Computed values

Q: What does PBEsol+D3(BJ) give for the lithium copper oxide LiCuO (I4/mmm, tetragonal)?
A: The calculated energy band gap is 1.29 eV.

Q: What does GW (G₀W₀@PBE) give for the gallium nitride GaN (at 1.5 GPa)?
A: The calculated energy band gap is 2.52 eV.
In experiments on GaN (wurtzite, P63mc) at ambient pressure, the band gap is 3.42 eV.

Q: What does vdW-DF-C09 give for TaNbCN (P63mc)?
A: The calculated energy band gap is 0.00 eV.

Task: estimate the GW (G₀W₀@LDA) result for ordered W₀.₅Mo₀.₅S₂ (P6̄m2, hexagonal) (+1% uniaxial strain along [0001]).
Answer: calculated energy band gap 1.41 eV
In the lab, unstrained W0.5Mo0.5S2 (alloy, P63/mmc) shows a band gap of 1.4 eV (photoluminescence at ambient conditions).

Q: What does GW (G₀W₀@PBE) give for cubic BaF₂ (Fm3̄m, cubic)?
A: The calculated energy band gap is 9.49 eV.
Experimentally, BaF2 (Fm-3m) has a band gap of 10.5 eV.

Q: What does PBEsol give for Mo2Ta3N5 (R-3m) (at 20 GPa)?
A: The calculated energy band gap is 0.00 eV.

Task: estimate the PBE result for the Ti-Al compound TiAl (C2/m, monoclinic).
Answer: calculated energy band gap 0.00 eV
In experiments on TiAl (P4/mmm), the band gap is 0 eV (metallic, no gap).

Task: estimate the PBEsol result for Al5PAs4 (I-4m2).
Answer: calculated energy band gap 1.32 eV

Q: What does r2SCAN give for the manganese sulfide MnS (I4̄m2, tetragonal)?
A: The calculated energy band gap is 2.15 eV.

Q: What does PBE give for the cadmium tin nitride CdSnN₂ (R3m, rhombohedral) (at 3 GPa)?
A: The calculated energy band gap is 0.00 eV.

Q: What does SCAN give for the iron gallium aluminum boride Fe₄GaAlB₄ (Cmmm, orthorhombic) (spins ferromagnetic)?
A: The calculated energy band gap is 0.00 eV.

Task: estimate the HSE06@PBE result for Zn4Sn2SiGeO12 (R3) (at 2.5 GPa).
Answer: calculated energy band gap 3.40 eV

Task: estimate the PBE result for the Mg-Nb compound MgNb₃ (Pm3̄n, cubic) (+2% biaxial strain in the (001) plane).
Answer: calculated energy band gap 0.00 eV

Task: estimate the HSE06@PBE result for beta-Si₃N₄ (P6₃/m, hexagonal) (at 3 GPa).
Answer: calculated energy band gap 5.83 eV
Experimentally, Si3N4 (Fd-3m) at ambient pressure has a band gap of 5.05 eV.

Q: What does WC give for wurtzite CdS (P63mc) (+1.2% biaxial strain in the (0001) plane)?
A: The calculated energy band gap is 1.05 eV.
When unstrained CdS (P63mc) is measured, the band gap is 2.42 eV (bulk).

Task: estimate the r2SCAN+rVV10 result for ordered WS₁.₅Se₀.₅ (P3m1, trigonal).
Answer: calculated energy band gap 0.92 eV